First-principles data

According to DFT-LDA, PdNi₂Si₃ in P4mm has a volume per atom of 12.1 A^3/atom. According to r²SCAN, Sr₃SiSe in P3m1 has a volume per atom of 34.6 A^3/atom. At the PET-OMat-S+D3(BJ) (machine-learned potential) level, CdTeMoO₆ in P-42₁m shows a volume per atom of 14.2 A^3/atom. Experiment gives it a volume of 14.07 Å³/atom (293 K, diffraction). At the PBE+D3(BJ) level, In₂SeS in P-6m2 shows a volume per atom of 27.7 A^3/atom. According to rigid-ion Morse (force field), perovskite BaSnO₃ (at 4 GPa) has a volume per atom of 13.7 A^3/atom. Experiment gives BaSnO3 (Pm-3m) at ambient pressure a volume of 13.87 Å³/atom (diffraction). According to PW91, NiSi2 in Fm-3m has a volume per atom of 13.5 A^3/atom. Experiment gives NiSi2 (Fm-3m) a volume of 13.17 Å³/atom (diffraction). At the GGA-PBE level, Cd₂SSe in Cm shows a volume per atom of 27.9 A^3/atom. At the GGA-PBE level, B2 MgAu in Pm-3m shows a volume per atom of 18.0 A^3/atom. Experimentally, it has a volume of 17.31 Å³/atom (diffraction). At the DFT-LDA level, MoSTe in R3m (+3% biaxial strain in the (0001) plane) shows a volume per atom of 21.2 A^3/atom. According to GGA-PBE, Zn₂SeTe in P-4m2 has a volume per atom of 26.5 A^3/atom. At the revPBE level, W₂MoSi₆ in C222 (+2.4% biaxial strain in the (100) plane) shows a volume per atom of 14.3 A^3/atom. According to PBE+rVV10L, TaNbP₂ in P-6m2 (at 8 GPa) has a volume per atom of 15.3 A^3/atom. At the PBE+U level, Cd₂BiVO₆ in Cmc2₁ shows a volume per atom of 14.7 A^3/atom. At the CHGNet 0.3.0+D3(BJ) (machine-learned potential) level, greenockite (CdS) (+3% biaxial strain in the (0001) plane) shows a volume per atom of 25.7 A^3/atom. Experimentally, unstrained CdS (P63mc) has a volume of 25.12 Å³/atom (diffraction). At the RPBE level, alpha-Ge shows a volume per atom of 24.6 A^3/atom. Measurements on Ge (Fd-3m) find a volume of 22.63 Å³/atom (diffraction). According to PBE+D3(BJ), SnZnS₂ in Cm has a volume per atom of 21.1 A^3/atom. According to WC, Mg₂CdZnO₄ in P4/mmm has a volume per atom of 10.6 A^3/atom. According to PET-OMat-S (machine-learned potential), Zr6GaSn in P-6m2 has a volume per atom of 21.6 A^3/atom. According to GGA-PBEsol, GaScO3 in R-3 (+1.5% uniaxial strain along [11-20]) has a volume per atom of 10.7 A^3/atom. At the revPBE+D3(BJ) level, SnSi₃C₂Ge₂ in P3m1 shows a volume per atom of 16.7 A^3/atom. At the RPBE level, hexagonal close-packed Pd shows a volume per atom of 15.8 A^3/atom. In experiments on Pd (Fm-3m), the volume is 14.71 Å³/atom (diffraction). According to DFT-LDA, In₂PSb in P3m1 (at 3 GPa) has a volume per atom of 27.7 A^3/atom. At the MACE-MPA-0 (machine-learned potential) level, HfZr₂TiO₈ in Pm (-0.5% biaxial strain in the (010) plane) shows a volume per atom of 11.7 A^3/atom. At the rev-vdW-DF2 level, Ta₂Si₃C₃Sn₂ in R3m shows a volume per atom of 15.3 A^3/atom. According to PET-MAD-S 1.6 (machine-learned potential), Sc3CoC4 in Immm has a volume per atom of 11.0 A^3/atom. In the lab, it shows a volume of 11.11 Å³/atom (293 K, diffraction). At the GGA-PBEsol level, stannite-type Cu₂ZnGeSe₄ (at 2 GPa) shows a volume per atom of 20.9 A^3/atom. In experiments on Cu2ZnGeSe4 (I-42m) at ambient pressure, the volume is 21.73 Å³/atom (diffraction). At the MACE-MPA-0 (machine-learned potential) level, BaBeTe2 in R-3m shows a volume per atom of 29.7 A^3/atom. According to SevenNet-l3i5 (machine-learned potential), YPb₂NbO₆ in P4/mmm has a volume per atom of 15.3 A^3/atom. At the GGA-PBE level, Mg₄Zn₃O₇ in R3m shows a volume per atom of 9.8 A^3/atom. According to AM05, Cs₂AgTaS₄ in Fddd has a volume per atom of 32.8 A^3/atom. In the lab, it shows a volume of 32.40 Å³/atom (diffraction). According to GGA-PBE, Zn₂Pd₃ in Fmmm (remark: doubtful: it relaxed to a cell whose proportions differ from the given one's by over 8%) has a volume per atom of 14.6 A^3/atom. According to PBE+D3(BJ), BeZnS₂ in P3m1 has a volume per atom of 16.7 A^3/atom.